At the PBEsol level, Nb2Co21C6 (Fm-3m) shows a max. atomic moment of 1.53 Bohr magnetons, a magnetisation μ0M of 0.72 T, a spin polarization ratio at the Fermi energy (absolute value) of 34 % and a ferromagnetic stabilization energy relative to the lowest competing magnetic order of 30 meV per magnetic atom. According to r2SCAN, TiCu4 (I4/m) has an E_form of -0.09 eV/atom. As measured, TiCu4 (Pnma) has a formation enthalpy of -27.65 kJ/mol, or -0.05731 eV/atom (calorimetry). At the r2SCAN level, CsLaTi2O6 (P4/mmm) shows a volume per atom of 16.2 Å3/atom. According to r2SCAN, the (111) surface of Li3Ti3V5Co8Si8 (Pmm2) (NSP calculation) (remark: may be polar) has a γ_surf of 2.45 J/m². At the HSE06 level, mercuric molybdate (HgMoO4) (C2/c) shows a theoretical band gap Eg of 3.57 eV. According to r2SCAN, the (211) surface of Fe3Co8Si5 (Pm-3m) has a γ_surf of 2.41 J/m². At the HSE06 level, Li2ZnSnSe4 (I-4) shows a theoretical band gap Eg of 2.56 eV. Measurements on Li2ZnSnSe4 (monoclinic, Pc) find a band gap of 2.0 eV. According to PBEsol, the (110) surface of HfZn (Cmcm) has a work function of 3.14 eV. At the r2SCAN level, TiTaAl2 (Pmmn) shows a root mean square Fermi velocity of 3.96 10⁵ m/s, a Drude plasma frequency for E ∥ a of 5.06 eV, a plasma frequency along the b axis of 3.05 eV and a plasma frequency ωp along c of 3.49 eV. According to r2SCAN+rVV10, Li2ZnSiTe4 (I-4) has a theoretical band gap Eg of 1.90 eV. At the r2SCAN level, Sc3SiB6 (Cmcm) shows a theoretical band gap Eg of 0.00 eV. According to r2SCAN, the (110) surface of LiThCu4 (Cmmm) (remark: on the ThCu side of (110), C next to Th, H to Cu, Li and Th) has an E_ads(dissociated CH4, adjacent fragments, r2SCAN) of -0.74 eV.